Simulation summary

At the DFT-r2SCAN level, monoclinic Co2Fe8Ge in C2/m shows a total magnetic moment per atom of 2.27 μB per atom. According to DFT-r2SCAN, the (001) surface of MgZr4N5 in I4/m has a vacuum work function of 2.02 eV. At the r2SCAN+U+rVV10 level, the (110) facet of inverse spinel NFO in Imma shows an ionization potential (IP) of 5.61 eV. At the r2SCAN+rVV10 level, monoclinic Sn2Cd2Sb3P in C2 shows a bulk modulus B0 of 49 GPa. Measurements on BaS (Fm-3m) find a density of 4200 kg/m³ (298 K) and a cohesive energy of 4.7 eV per atom (from formation heats). According to r2SCAN+rVV10, rock-salt barium sulphide in Fm-3m has a ρ of 4.31 g/cm3, a formation energy ΔEcp relative to the most competing phases of -327 meV atom⁻¹ and an atomization energy per atom of 5.10 eV/atom. At the DFT-r2SCAN level, Ti2VMo2 in R-3m shows a ΔEf of -0.07 eV/atom. At the G₀W₀@r2SCAN (with r2SCAN's spin-orbit coupling added) level, Rb3InAs2 in Ibam shows a calculated lowest direct energy gap at the G0W0 level including spin–orbit interaction of 1.32 eV and a calculated Eg,dir − Eg (G0W0+SOC) of 0.00 eV. At the the study of a defect (r2SCAN, against HSE06's band edges) level, a Mn dopant on a Sc site in triclinic Nb3Sc11O24 in P1 shows a defect formation energy at mid-gap under the most favorable growth conditions of 0.35 eV. According to G₀W₀@r2SCAN, monoclinic MoSb2O6 in C2/m has a calculated G₀W₀ quasiparticle band gap of 3.06 eV. According to DFT-r2SCAN, the (001) facet of monoclinic HgAgTlSe3 in Cm (remark: on the Ag side of (001), next to Se) has a kinetic barrier to dissociative adsorption of H2 gas with the r2SCAN meta-GGA of 1.216 eV and a r2SCAN TS energy for H2 dissociation relative to the gas-phase molecule and clean surface of 1.22 eV. According to DFT-HSE06, orthorhombic Zr2BaO5 in Pnma has a calculated minimum direct band gap of 5.77 eV, a calculated energy gap including spin-orbit interaction of 5.55 eV, a ρ of 5.35 g/cm3 and a formation energy ΔEcp relative to the most competing phases of 68 meV atom⁻¹. At the r2SCAN+rVV10 level, orthorhombic YNa5O4 in Pbca shows a ΔEf of -2.00 eV/atom. According to DFT-r2SCAN, FeCo4Ga in P3m1 has a total magnetic moment per atom of 1.64 μB per atom. According to r2SCAN+rVV10, tetragonal ZnHgMg2Se4 in I-42m has a bulk modulus B0 of 55 GPa. At the DFT-HSE06 level, TlTiTaO5 in Pnma shows a calculated minimum direct band gap of 4.11 eV, a calculated energy gap including spin-orbit interaction of 4.10 eV, a ρ of 7.27 g/cm3 and a formation energy ΔEcp relative to the most competing phases of 1 meV atom⁻¹. At the DFT-HSE06 level, Bi4Te3Se3 in Cm shows a calculated minimum direct band gap of 0.51 eV and a calculated energy gap including spin-orbit interaction of 0.28 eV. At the DFT-r2SCAN level, orthorhombic Au3Nb in Pmmn shows a cell volume per atom of 17.4 A^3/atom. According to DD-r2SCANH with spin-orbit coupling, rhombohedral NbNaN2 in R-3m has a DD-r2SCANH minimum direct gap minus fundamental gap of 0.27 eV. At the DFT-r2SCAN level, HfZrO4 in P21/c shows an electronic part of the relative permittivity at the r²SCAN level of 4.70. At the r2SCAN+rVV10 level, Ge3As2Te6 in R-3m shows a ΔEf of -0.01 eV/atom. According to derived from HSE06, and from the study of doping limits (r2SCAN, against HSE06's band edges), orthorhombic Zn3Sr2O5 in Immm has an energy difference between the n-type and p-type doping limits of 2.00 eV. According to r2SCAN+rVV10, tetragonal PbCd3Ca4 in I4/mmm has a ρ of 5.29 g/cm3, a formation energy ΔEcp relative to the most competing phases of 21 meV atom⁻¹, an atomization energy per atom of 2.47 eV/atom and a D(EF) of 0.44 per eV per atom. According to DFT-r2SCAN, the (112) facet of orthorhombic Al4Gd in Imma has a vacuum work function of 4.13 eV. At the DFT-r2SCAN level, the (011) surface of KAg5Cd7 in Imm2 shows a CO adsorption energy (r2SCAN) of -0.42 eV. According to r2SCAN+rVV10, without spin-orbit coupling, over all directions, cubic dicyanogen (C2N2) in Pa-3 has an average electron effective mass of 6.56 mₑ. When SiTe (amorphous) is measured, the optical gap is 1.24 eV (mobility edge to mobility edge transition, pump-probe reflectivity). At the DD-RSH-CAM level, orthorhombic silicon monotelluride (SiTe) in Cmc21 shows a calculated DD-RSH-CAM band gap of 0.97 eV. Measurements on GaSe (P63/mmc) find a smallest direct gap of 1.97 eV (powder, diffuse reflectance). At the r2SCAN+rVV10 level, β-GaSe in P63/mmc shows a calculated minimum direct band gap of 1.46 eV. At the DFT-r2SCAN level, an isolated Ga solute atom in AlB2-type tantalum diboride in P6/mmm shows a solution energy of Ga of 2.73 eV, a dissolution energy of gallium at saturation of 2.73 eV and a V(cell with one Ga solute) − V(pristine cell) of 1.2 Å3. At the DFT-r2SCAN level, interstitial He in Au2O3 in Fdd2 shows a difference in total cell magnetic moment (with minus without one interstitial He atom) of 0.00 Bohr magnetons. When VNaCs2O4 (P21/m) is measured, the volume is 20.14 Å³/atom (diffraction). According to r2SCAN+rVV10, monoclinic VNaCs2O4 in P21/m has a cell volume per atom of 18.9 A^3/atom. According to DFT-r2SCAN, BaSr2Ca2F10 in I4/mmm has a total magnetic moment per atom of 0.00 μB per atom. At the DFT-r2SCAN level, MnIrO4 in Cmmm shows a largest local moment of 2.71 Bohr magnetons, a net magnetization of 0.40 T, a modulus of the electron spin polarization P(EF) of 65 % and a FM stabilisation energy against the most favourable competing order of 17 meV per magnetic atom.